Computed values

According to MACE-MPA-0 (machine-learned potential), Hg2Zn3Se4Te (space group R3m) has an incompressibility of 46 GPa. According to hybrid DFT (HSE06), SrHg2Al2 (space group I4/mmm) has a lowest q = 0 optical phonon frequency ν_opt (minus sign if imaginary) of 52.64 cm^-1. According to hybrid DFT (HSE06), K2RbScI6 (space group R3) (on the lattice of K2RbYI6) has a computed band gap of 3.9 eV. At the DFT (PBEsol) level, EuMnSbF (space group Pmmn) (at 1.5 GPa) shows an atomic volume of 19 A^3/atom. In experiments on EuMnSbF (P4/nmm) at ambient pressure, the volume is 21.93 Å³/atom (293 K, diffraction). According to r²SCAN+rVV10, WMo2STe3Se2 (space group Cm) (+1.5% biaxial strain in the (001) plane) has a cell parameter a of 17.80 Å, a lattice constant b of 3.446 Å, a lattice constant c of 7.144 Å, a mass density of 7.382 g/cm^3, an average distance from each atom to its closest neighbor of 2.562 Å and a shortest bond length from Mo to its first coordination sphere of 2.420 Å. At the DFT (r2SCAN) level, MgPd2Al (space group P4/mmm) shows an atomic volume of 15 A^3/atom. At the DFT (PBEsol) level, Li3MoO3F3 (space group R3) (-2% biaxial strain in the (0001) plane) shows a computed band gap of 4.0 eV. According to HSEsol, AlLa2Y (space group P4/mmm) (on the lattice of MgLa2Y) has a computed band gap of 0.0 eV. At the MACE-MPA-0 (machine-learned potential) level, L12 Pt3Ag (remark: without LO-TO splitting) shows a highest phonon wavenumber at q = 0 (without LO–TO splitting) of 177 cm^-1. According to HISS, InYScAl (space group F-43m) has a C44 of 65.80 GPa and a Hill-averaged Poisson ratio of 0.305. According to PET-OMat-S (machine-learned potential), NaAlSnTe4 (space group I-4) has an E_f of -0.5 eV atom⁻¹. At the DFT (r2SCAN) level, K4InI3Br2 (space group C2/m) (+3% uniaxial strain along [010]) shows an average ε∞ of 3.144 and an orientationally averaged refractive index in the long-wavelength limit of 1.773. According to EAM (force field), TaW2Mo2 (space group I4/mmm) has a lowest q = 0 optical phonon frequency ν_opt (minus sign if imaginary) of 106.6 cm^-1. At the DFT (r2SCAN) level, SrCaZn2Cl8 (space group I-4) (+3.6% shear strain between [001] and [110]) shows a static relative permittivity of 9. According to DFT (r2SCAN), Ti6Sn2O (space group Fm-3m) has an E_f of -0.9 eV atom⁻¹. At the rVV10 level, Hf2TiSe4S2 (space group P-1) shows an E_f of -1.3 eV atom⁻¹. At the DFT (r2SCAN) level, Nb2Fe3Co (space group R-3m) (remark: doubtful) shows a polycrystalline shear modulus in the Voigt-Reuss-Hill approximation of 90.50 GPa, an E_VRH of 231.8 GPa, a C11 of 288.2 GPa, a C12 of 107.3 GPa, a C13 of 118.5 GPa and a C33 of 325.4 GPa. At the DFT (r2SCAN) level, Mg3Zn3S2Se4 (space group Cm) shows a mass density of 3.850 g/cm^3, an average distance from each atom to its closest neighbor of 2.420 Å, a cell parameter a of 14.93 Å, a lattice constant b of 4.044 Å, a lattice constant c of 9.605 Å and a ∠(a, c) of the conventional cell of 105.2 degrees. At the DFT (PBEsol) level, BaAgO2 (space group P4/mmm) shows an E_f of -1.5 eV atom⁻¹. At the DFT (PBEsol) level, SrTiN2 (space group R-3m) shows a mass density of 5.452 g/cm^3, an average distance from each atom to its closest neighbor of 2.235 Å, a cell parameter a of 3.168 Å, a lattice constant c of 17.19 Å and a ⟨dNN⟩ (Ti site, 6-fold coordination) of 2.132 Å. According to hybrid DFT (HSE06), SbAlF6 (space group R-3) (remark: without LO-TO splitting) has a highest phonon wavenumber at q = 0 (without LO–TO splitting) of 615 cm^-1. At the DFT (r2SCAN) level, calcium oxide (space group P6_3/mmc) (+1.5% biaxial strain in the (0001) plane) (remark: without LO-TO splitting) shows a highest phonon wavenumber at q = 0 (without LO–TO splitting) of 524 cm^-1. As measured, unstrained CaO (Fm-3m) has a highest zone-centre phonon of 295 cm⁻¹ (infrared dielectric response). At the AM05 level, Hg3BiClI2 (space group Pm) shows a computed band gap of 0.0 eV. According to DFT (r2SCAN), Ir2P2TeS (space group P2_1) has an E_f of -0.6 eV atom⁻¹.